DFT results

V3Ir5C2 (No. 127) / DFT (PBE) / calculated band gap on the k-point mesh, which may exceed the true gap (0 if below 0.1 eV) 0.00 eV
ordered Mg0.5Cd0.5Te (No. 160), -0.75% biaxial strain in the (0001) plane / DFT (PBE) / effective mass of electrons 0.12 m0
LiInO2 (I41/amd), +1.2% biaxial strain in the (100) plane / DFT (PBEsol) / c-axis length 9.380 Å / volumetric mass density 5.774 g cm⁻³ / average nearest-neighbor distance ⟨d_NN⟩ 2.158 Å / minimum distance from O to its nearest neighbors 2.156 Å / d_max from O to its first coordination shell 2.609 Å / strain along the (100) plane normal -1.038 %; vs expt.: unstrained LiInO2 (I41/amd): a = 4.312, c = 9.342 Å (single crystal, diffraction)
WNbVSi6 (No. 3), -2.4% uniaxial strain along [001] / DFT (PBE) / V/N 14 A^3/atom